Computed values

Calculations on ScAlN2 (P3m1) (at 2.5 GPa) with LDA yield an atomic volume of 11.7 Å3/atom.

Calculations on AgIn3As2S2 (P-4m2) (at 3 GPa) with r2SCAN yield an atomic volume of 25.3 Å3/atom.

Calculations on Ag3AsS4 (No. 121) with PBEsol yield an atomic volume of 21.9 Å3/atom. Experiment gives Ag3AsS4 (Pmn21) a volume of 22.33 Å³/atom (diffraction).

With r²SCAN-L, we obtain for TiNi4Au (No. 216) an atomic volume of 12.5 Å3/atom.

With r²SCAN+SOC, we obtain for Fr2Ag3I2Br3 (No. 12) an atomic volume of 37.2 Å3/atom.

With HSE06, we obtain for AuCrS2 (R-3m) (+2% biaxial strain in the (10-10) plane) an atomic volume of 19.9 Å3/atom. When unstrained AuCrS2 (R3m) is measured, the volume is 18.78 Å³/atom (diffraction).

With r2SCAN, we obtain for SrInAlTeSe3 (Aem2) an atomic volume of 30.8 Å3/atom.

With r2SCAN, we obtain for RhPdCuAl (No. 216) (at 12 GPa) an atomic volume of 12.5 Å3/atom.

Calculations on In2GaAlSb4 (No. 6) with LAK yield an atomic volume of 34.1 Å3/atom.

Calculations on SbAsO4 (No. 88) with LDA yield an atomic volume of 11.7 Å3/atom. In experiments on SbAsO4 (P21/m), the volume is 14.65 Å³/atom (diffraction).

With PBEsol, we obtain for CV2 (No. 164) (+3% uniaxial strain along [0001]) an atomic volume of 10.8 Å3/atom. In experiments on unstrained CV2 (Pbcn), the volume is 10.99 Å³/atom (diffraction).

Calculations on CuIn4AlTe8 (No. 111) with r2SCAN yield an atomic volume of 34.4 Å3/atom.

Calculations on L10 TaIr (+1.5% uniaxial strain along [100]) with HSE06 yield an atomic volume of 15.8 Å3/atom. When unstrained TaIr (Pmma) is measured, the volume is 15.47 Å³/atom (diffraction).

With EAM (force field), we obtain for WAu5 (No. 10) (remark: doubtful: it relaxed to a cell whose proportions differ from the given one's by over 8%) an atomic volume of 17.3 Å3/atom.

With PBEsol, we obtain for WRh2Ni (No. 139) an atomic volume of 13.2 Å3/atom.

Calculations on Sr2Ir2CdSi (No. 99) with r2SCAN yield an atomic volume of 24.5 Å3/atom.

With vdW-DF-C09, we obtain for Ir4Ga3Ge (P4/mmm) an atomic volume of 14.2 Å3/atom.

Calculations on ScSb3Se2Te4 (No. 160) with r²SCAN+D3(BJ) yield an atomic volume of 30.0 Å3/atom.

With PET-OMat-S+D3(BJ) (machine-learned potential), we obtain for Sr3Ca3GeO8 (No. 12) (-3% biaxial strain in the (001) plane) an atomic volume of 14.8 Å3/atom.

Calculations on CuAl2-type AgIn2 (-3% biaxial strain in the (001) plane) with r2SCAN yield an atomic volume of 21.8 Å3/atom. Experimentally, unstrained AgIn2 (I4/mcm) has a volume of 22.17 Å³/atom (diffraction).

With HSE06, we obtain for CaSn2 (P-3m1) (+1.5% uniaxial strain along [11-20]) an atomic volume of 30.6 Å3/atom.

Calculations on Ca3GeO (Imma) (+0.75% biaxial strain in the (001) plane) with r²SCAN+D3(BJ) yield an atomic volume of 20.7 Å3/atom. In the lab, unstrained Ca3GeO (Pm-3m) shows a volume of 21.14 Å³/atom (diffraction).

Calculations on HfNi2Si2 (I4/mmm) (at 5 GPa) with PET-MAD-S 1.6 (machine-learned potential) yield an atomic volume of 12.9 Å3/atom.

With SevenNet-0 (machine-learned potential), we obtain for Bi6O8S (No. 148) an atomic volume of 18.9 Å3/atom.